Calculated properties

formula  space group  system  theory  remark  ionization potential [eV]  observed
ordered AlP0.4As0.6  I-4m2  (100) face, film thickness 5.9 Å  DFT (LDA)  -  5.60  -
InGa2N3  Cmc21  (100) face, film thickness 10.0 Å  HSE06@PBE  -  6.82  -
ordered InAs0.5Sb0.5  Pmn21  (100) face, film thickness 4.5 Å  rev-vdW-DF2  -  5.10  -
InGaS3  Cc  (010) surface, 10.0 Å film  AM05  -  5.43  -
HfNbNO3  P21  (100) surface, 5.0 Å film  DFT-PBEsol  -  6.97  -
HInO2  Pmn21  (100) face, film thickness 13.3 Å  PBE+D4  -  6.43  -
Si  C2/m  (001) surface, 4.7 Å film, hydrogen-capped  DFT-PBEsol  -  5.14  -
Ba2PCl  R-3m  (11-20) face, film thickness 11.4 Å  HSE06@PBE  -  3.39  -
4H-CdI2  P63mc  sheet, 3 layers  HSE06@PBE  -  6.80  -
rock-salt SnSe  Fm-3m  (110) surface, 12.6 Å film  rev-vdW-DF2  -  4.60  SnSe (orthorhombic (GeS-type, Pnma)): ionisation energy = 4.92 eV ((100) face, XPS secondary cut-off)
strontiofluorite (strontium difluoride)  -  (311) face, film thickness 8.8 Å  HSE06@PBE  -  8.33  SrF2 (Fm-3m): ionisation energy = 10.96 eV (printed as work function, Fermi energy plus half the gap)
HfSiSe  P4/nmm  (100) surface, 7.2 Å film  DFT-r2SCAN  -  4.75  -
indium monophosphide  -  (110) surface slab, film thickness ~8 Å  DFT-PBEsol  -  5.23  -
2H-WTe2  P63/mmc  sheet, 2 layers  optB88-vdW  -  4.67  -
BiSbSe2Te  -  substitutional Si on the Sb site in a sheet, 1 in every 7 substituted  HSE06+D3(BJ)  doubtful  5.11  -
RbPb2AsBr2  P-6m2  (11-20) surface, 4.3 Å film  optB88-vdW  -  4.20  -
HAlS2  -  two-dimensional (2D) nanosheet  HSE06@PBE  -  6.00  -
Mg2Pt3O8  R-3m  (0001) surface, 4.8 Å film  DFT-PBE  -  4.33  -
PdSeS  Pca21  (010) surface, 5.9 Å film  DFT-r2SCAN  -  5.48  -
Tl3Cl2I  P-6m2  (11-20) face, film thickness 9.2 Å  DFT-PBEsol  -  5.36  -
tetragonal silicon(IV) sulfide  I-42d  (110) face, film thickness 7.8 Å  HSEsol  -  7.48  -
Ga6P3Sb2As  C2  (100) face, film thickness 12.3 Å  DFT-r2SCAN  -  5.10  -
zinc germanium dinitride  P21/c  (010) face, film thickness 15.9 Å  DFT (LDA)  -  6.18  -
alpha-stannous sulfide  -  (010) face, film thickness 4.0 Å  DFT (LDA)  -  5.20  SnS (Pnma): ionisation energy = 4.71 eV (single crystal, 300 K, XPS)
Cs2TiCl3Br3  R3m  (11-20) surface, 7.4 Å film  r2SCAN+rVV10  -  6.80  -
zincblende Si0.5Ge0.5  F-43m  (110) face, 4.0-Å-thick slab passivated with hydrogen  DFT-PBEsol  -  4.94  -
CuPt-ordered In0.5Ga0.5As  R3m  (11-20) face, film thickness 10.6 Å  HSEsol  -  5.29  -
In3Ga3Se2Te4  Cm  two-dimensional (2D) nanosheet, layer count 1  HSE06@PBE  doubtful  5.61  -
In4NP2As  R3m  (11-20) face, film thickness 6.1 Å  DFT-PBE  -  4.99  -
BiSbS3  Cm  two-dimensional (2D) nanosheet, 2 layers thick  PBEsol+D3(BJ)  -  5.95  -
ordered Hg0.8Zn0.2S  R3m  (11-20) face, film thickness 6.2 Å  r2SCAN+D3(BJ)  -  5.94  -
Rb2CaH4  -  (001) film, about 15 Å thick, with F for the outermost H  rev-vdW-DF2  -  3.76  -